Compound	Space group	Case	measured	Method	Remark	Result
LaYScAlO6	R3	+2.4% biaxial strain in the (10-10) plane, other dimensions held	-	r2SCAN	doubtful	conduction-band effective mass 3.99 m_e
cubic caesium lead bromide	Pm-3m, No. 221	-	volume 40.45 Å³/atom (diffraction)	PBE+D3(BJ)	-	V/N 42.2 Å3/atom
AuCu3-type ThSn<sub>3</sub>	Pm-3m, No. 221	(001) plane strained biaxially by -1%	-	r2SCAN	doubtful	mean Fermi speed 5.996 10⁵ m/s
CaMn2Se4	Fd-3m	-	-	PBEsol	-	magnetization M 1.14 μ_B/atom
ScFe2VO6	Cmc21	-	-	PBE+U	-	lattice parameter a 8.406 Å; unit cell dimension b 10.48 Å; c lattice constant 5.445 Å
MgZn<sub>5</sub>Se<sub>3</sub>Te<sub>3</sub>	P3m1, No. 156	+2.25% shear deformation between [11-20] and [0001]	-	HSE06@PBE	-	computed E<sub>g</sub> (direct) 1.542 eV
YPtBi	F-43m	+2% uniaxial strain along [111]	-	r2SCAN	-	computed bandgap energy 0.00 eV
zinc blende Sn<sub>0.5</sub>Ge<sub>0.5</sub>	-	uniaxial strain ∥ [111]: +1%	-	r2SCAN	-	computed bandgap energy 0.00 eV
ordered Ta<sub>0.4</sub>Nb<sub>0.6</sub>N	R-3m, No. 166	P = 20 GPa	-	optB88-vdW	-	electronic DOS in a window of about ±0.2 eV centered on the Fermi energy 0.430 states/eV per atom
KCrF3	Pm-3m	at 6 GPa	KCrF3 (I4/mcm) at ambient pressure: volume 14.69 Å³/atom (diffraction)	SevenNet-0 (machine-learned potential)	-	V/N 13.7 Å3/atom
NbCoPb	F-43m, No. 216	(110) plane strained biaxially by +1.5%	-	PBE	-	V/N 19.3 Å3/atom
potassium diiodoargentate(I) (KAgI<sub>2</sub>)	P-3m1, No. 164	-	-	LDA	-	min. optical phonon freq. at Γ (imag. as negative) 63.38 1/cm
tetragonal barium metatitanate	P4mm, No. 99	uniaxial strain ∥ [100]: -1%	unstrained BaTiO3 (P4mm): volume 12.85 Å³/atom (diffraction)	PBEsol	-	V/N 12.6 Å3/atom
Ca<sub>3</sub>Al	Fm-3m, No. 225	-	-	LDA	-	computed bandgap energy 0.00 eV
BaFe<sub>2</sub>NbO<sub>6</sub>	R3, No. 146	-	-	PBEsol	-	lattice parameter a 5.375 Å; c lattice constant 14.46 Å; calculated density 6.032 g/cm3; average nearest-neighbor distance 2.021 Å
NbReSe<sub>3</sub>Te	P3m1, No. 156	-	-	LDA	-	V/N 21.0 Å3/atom
SrSc<sub>2</sub>TiO<sub>6</sub>	Pmc2<sub>1</sub>, No. 26	-	-	MACE-MPA-0 (machine-learned potential)	-	E<sub>f</sub> -3.27 eV per atom
4H-zinc monoselenide	-	+3.6% equibiaxial strain in (0001), other strain components zero	unstrained ZnSe (F-43m): band gap 2.58 eV (298 K, direct)	PBE0@PBE	-	computed bandgap energy 2.74 eV
TiTa	P-3m1, No. 164	-	-	PBE	-	electronic DOS in a window of about ±0.2 eV centered on the Fermi energy 1.420 states/eV per atom; mean Fermi speed 2.987 10⁵ m/s
Y2Fe2O3S3	P-4m2	-	-	CHGNet 0.3.0 (machine-learned potential)	-	V/N 17.0 Å3/atom
PtCoB2	I-4m2	+1.5% biaxial strain in the (001) plane, other dimensions held	-	r2SCAN	-	electronic DOS in a window of about ±0.2 eV centered on the Fermi energy 0.262 states/eV per atom
ordered W<sub>0.75</sub>Mo<sub>0.25</sub>SSe	Pmm2, No. 25	-	-	optB88-vdW	-	computed bandgap energy 0.84 eV
MoReTe<sub>4</sub>	P-6m2, No. 187	-	-	rVV10	-	calculated density 8.117 g/cm3; average nearest-neighbor distance 2.758 Å; lattice parameter a 3.672 Å; c lattice constant 13.88 Å; mean Te-site bond distance (CN = 3) 2.758 Å
ordered Hf<sub>0.5</sub>Ti<sub>0.5</sub>Ge	P2<sub>1</sub>/m, No. 11	-	-	PBEsol	-	E<sub>f</sub> -0.69 eV per atom
Sb2SSeTe	R3m	-	-	PBE+D3(BJ)	-	min. optical phonon freq. at Γ (imag. as negative) 49.88 1/cm
MnB4O7	Pmn21	-	-	PBE+U	-	magnetization M 0.42 μ_B/atom
chromium(III) phosphide (CrP)	P6<sub>3</sub>/mmc, No. 194	initial structure: wurtzite	-	PET-OMat-S (machine-learned potential)	-	relative total energy (Pnma phase taken as zero) 445.4 meV/atom
ordered GaSe<sub>0.5</sub>S<sub>0.5</sub>	P-6m2, No. 187	-	-	PBE+D3(BJ)	-	lattice parameter a 3.682 Å; c lattice constant 15.61 Å; calculated density 4.538 g/cm3; average nearest-neighbor distance 2.407 Å
SnGe3	P-3m1	+1.6% biaxial strain in the (0001) plane, other dimensions held	-	HSE06	doubtful: the step to a band edge, which was taken from another method's bands, may not hold here	computed bandgap energy 0.00 eV
Ga<sub>2</sub>AlN<sub>3</sub>	Cmc2<sub>1</sub>, No. 36	(001) plane strained biaxially by -1.6%	-	LDA	-	conduction-band effective mass 0.24 m_e
HfZrN2	C2/m	+2% uniaxial strain along [100]	-	PBE	-	electronic DOS in a window of about ±0.4 eV centered on the Fermi energy 0.321 states/eV per atom; strain-induced change in total energy 4.653 meV/atom; axial stress under uniaxial loading (tensile positive) 6.386 GPa
PdCoSi<sub>2</sub>	Pmn2<sub>1</sub>, No. 31	-	-	MACE-MPA-0 (machine-learned potential)	-	arithmetic mean of the Voigt and Reuss shear moduli 70.56 GPa; VRH Young's modulus 186.3 GPa; ν (Hill average) 0.320; speed of sound (longitudinal, polycrystalline) 6.186 km s⁻¹; shear sound speed (polycrystalline) 3.184 km s⁻¹; elastic-constant Debye temperature T<sub>D</sub> 449.0 K